First-principles data

In experiments on Na2Mg(CO3)2 (R-3), the volume is 10.54 Å³/atom (diffraction). r2SCAN meta-GGA predicts that eitelite Na2Mg(CO3)2 has a V/N of 10.4 Å³/atom.

r2SCAN meta-GGA predicts that Pt2Te (P63/mmc) has a V/N of 19.6 Å³/atom.